First-principles data

With HSE03, we obtain for trigonal ordered MoReS1.5Te2.5 (space group P3m1) (0.5 GPa) a largest spin moment on one atom of 0.808 μB.
Calculations on cubic Mn2Ho (space group Fd-3m) with GGA-PBEsol yield a calculated band gap of 0.00 eV.
Calculations on hexagonal Co3Mo2Si (space group P63/mmc) with r²SCAN yield an energy of formation of -0.20 eV/atom.
With HSE, we obtain for AlBiSe (space group Pnma) (on the lattice of AlBiTe) (remark: doubtful) an extinction coefficient at 589 nm of 0.428.
Calculations on HfZrGa2 (space group C2) (-3% biaxial strain in the (100) plane) with r²SCAN yield a longest distance from Hf to its first shell of neighbours of 2.995 Å and a strain normal to the (100) plane of 1.727 %.
Calculations on trigonal In2AlN2P (space group P3m1) with MACE-MPA-0 (machine-learned potential) yield a volume of 16.8 Å³/atom.
Calculations on tetragonal IrSr2H5 (space group I4mm) with LDA yield an elastic constant C13 of 29.09 GPa, an elastic constant C33 of 103.1 GPa, an elastic constant C44 of 29.27 GPa, a Poisson's ratio (Hill average) of 0.251, a longitudinal speed of sound in a polycrystal of 3.982 km/s and a transverse speed of sound in a polycrystal of 2.296 km/s.
With LDA, we obtain for Sn2ZrS3Te3 (space group P3m1) (+0.8% uniaxial strain along [11-20]) a density of states within about 0.2 eV of the Fermi level of 0.260 states/eV per atom.
With EV93, we obtain for monoclinic ordered Ba0.5Ca0.5Al2O4 (space group Pm) ((100) biaxial strain, ε = -0.75%) a calculated band gap of 4.82 eV.
Calculations on tetragonal ordered InAs0.5P0.5 (space group P4/mmm) (sheared by +1.5% between the [001] and [110] axes) with GGA-PBEsol (remark: doubtful) yield a mean Fermi velocity of 6.798 10⁵ m/s.
With r²SCAN, we obtain for InGaP2 (space group P3m1) (+1.5% biaxial strain in the (0001) plane) a lattice constant a of 4.061 Å, a lattice constant c of 6.580 Å, a density of 4.357 g/cm³, a mean distance to the nearest neighbour of 2.427 Å, a shortest distance from In to its first shell of neighbours of 2.520 Å and a longest distance from In to its first shell of neighbours of 2.562 Å.
With r2SCAN+D3(BJ), we obtain for triclinic C10H16N2O2 (space group P-1) a lattice constant a of 5.534 Å, a lattice constant b of 6.748 Å, a lattice constant c of 7.065 Å, a density of 1.368 g/cm³, a mean distance to the nearest neighbour of 1.089 Å and a shortest distance from C to its first shell of neighbours of 1.083 Å. As measured, it has a = 5.706, b = 6.76, c = 7.077 Å (single crystal, 150 K, single-crystal X-ray diffraction, on the paper's own axes).
Calculations on tetragonal HgK2SiTe4 (space group I-42m) with GGA-PBEsol yield a volume of 32.1 Å³/atom.
Calculations on Ti5Pb3 (space group P63/mcm) (+2.4% uniaxial strain along [0001]) with vdW-DF yield a density of states within about 0.4 eV of the Fermi level of 1.104 states/eV per atom.
With GGA-PBEsol, we obtain for orthorhombic AlCuW (space group Imma) an energy of formation of -0.10 eV/atom.
With HISS+SOC, we obtain for Pt2ZnPb2 (space group P-3m1) a calculated band gap of 0.00 eV.